PET-MAD-S 1.6 (machine-learned potential) predicts that CaPdTe (P-6m2, #187) has a volume of 24.6 Å^3/atom.
r2SCAN gives Ta6PtAg (Pm-3, #200) (remark: doubtful) an intrinsic resistivity at 300 K of 144.2 uOhm cm.
HLE16 gives SrAg2S2 (P-3m1, #164) a calculated minimum direct band gap of 2.425 eV.
PBEsol gives Na2AuPO4 (I-42m, #121) (remark: doubtful) a ⟨ε∞⟩ of 3.801 and a directionally averaged long-wavelength refractive index of 1.950.
r2SCAN gives LaV2CoIr (Cmcm, #63) (remark: without LO-TO splitting) a top zone-centre optical mode of 333 1/cm.
PET-OMAD-S+D3(BJ) (machine-learned potential) gives InAl2As3 (P3m1, #156) an E_f of -0.26 eV per atom.
r2SCAN predicts that BaPt2Ni (R-3m, #166) has a crystallographic density Dx of 10.55 g/cm³, an average nearest-neighbor distance of 2.677 Å, an a-axis lattice constant of 4.411 Å, a c-axis lattice parameter of 16.42 Å and a mean distance between the platinum site and the 6 closest atoms of 2.586 Å.
PBEsol gives ScAg3As2O8 (C2/m) an E_f of -1.32 eV per atom.
Experimentally, VB2 (P6/mmm) has a volume of 7.82 Å³/atom (diffraction). LDA gives AlB2-type vanadium diboride a volume of 7.5 Å^3/atom.
PBEsol gives ScAgCuIn (F-43m, #216) (+2% equibiaxial strain in (001), other strain components zero) an electronic DOS in a window of about ±0.2 eV centered on the Fermi energy of 0.396 states/eV per atom, a ⟨vF⟩ of 5.899 10⁵ m/s, a ΔE vs. the undeformed cell of 9.112 meV atom⁻¹ and a mean in-plane stress (negative in compression) of 3.967 GPa.
PET-OMAD-S (machine-learned potential) predicts that Mg2AgAlSe4 (I-42m, #121) (+2.4% equibiaxial strain in (001), other strain components zero) has a ΔE vs. the undeformed cell of 9.470 meV atom⁻¹ and a mean in-plane stress (negative in compression) of 2.385 GPa.
HSE06 predicts that MoPt3 (Pmmn) has an E_f of -0.33 eV per atom.
r2SCAN gives CuInSSe (Cc) a frequency of the highest optical mode at Γ in the computed cell of 303.1 1/cm.
HSE06 predicts that V3Mo (Cmcm, #63) (remark: doubtful: it includes the strain energy of another functional's geometry) has an E_f of -0.08 eV per atom.
LDA predicts that monoclinic AlNbO4 (C2/m) (-1% biaxial strain in the (001) plane) has a calculated minimum direct band gap of 3.738 eV.
PBEsol predicts that Na2HgSnSe2S2 (C2, #5) has an average distance d_avg from Se to the 4 nearest atoms of 2.733 Å and an average distance d_avg from S to the 4 nearest atoms of 2.627 Å.
PBEsol+DMFT gives L12 TiCo3 (Pm-3m) (+1.2% biaxial strain in the (110) plane) a largest screened d-shell local moment in the paramagnetic phase of 0.401 Bohr magnetons, a largest instantaneous d-shell moment m_inst of 1.616 Bohr magnetons and a mass enhancement m*/m of 1.721.
LDA gives In2Al4P3Sb3 (P3m1, #156) (remark: doubtful: it includes the strain energy of another functional's geometry) an E_f of -0.22 eV per atom.
r2SCAN gives MoW3O12 (Pm) a volume of 14.0 Å^3/atom.
PBEsol gives Zr2Co (I4/mmm, #139) a frequency of the lowest Γ-point optical mode (negative values denote imaginary frequencies) of 139.5 1/cm.
HSE12+SOC gives YMoC2 (P63/mmc, #194) a calculated band gap of 0.00 eV.
PBEsol gives BaPbTi2O6 (Pmm2, #25) an E_f of -2.80 eV per atom.
optPBE-vdW predicts that Mn2CoIn (F-43m, #216) (remark: not the ground state) has a volume of 14.7 Å^3/atom.
PET-OMAD-S (machine-learned potential) predicts that ZrSiC2 (P3m1, #156) ((0001) biaxial strain, ε = +1.2%) has a volume of 13.4 Å^3/atom.
r2SCAN predicts that Hf3TiRh4Bi4 (P-43m, #215) has a me* of 0.37 m₀.
PBEsol gives BaRuTe (P-6m2, #187) an E_f of -0.38 eV per atom.
r2SCAN gives ordered Ga0.75Al0.25Sb (Amm2, #38) a volume of 29.0 Å^3/atom.
PBEsol+DMFT predicts that Fe2Pt (Fd-3m, #227) has a largest screened d-shell local moment in the paramagnetic phase of 1.983 Bohr magnetons and a largest instantaneous d-shell moment m_inst of 2.449 Bohr magnetons.
PET-OMAD-S (machine-learned potential) gives MgAg2SiS4 (Pmn21, #31) an E_f of -0.67 eV per atom.
r2SCAN gives MgCdZnO3 (P21/m, #11) a calculated minimum direct band gap of 1.806 eV.
PBEsol on HSE06 bands with spin–orbit coupling predicts that CsLiS (R-3m) has a one-third of the trace of the electron mobility tensor at room temperature of 31.22 cm²/Vs, an electron mobility in the ab plane at room temperature of 33.36 cm²/Vs and a 300 K electron mobility along the crystallographic c-axis of 26.93 cm²/Vs.
r2SCAN gives Ag2ZnPbSe4 (I-4, #82) an E_f of -0.36 eV per atom.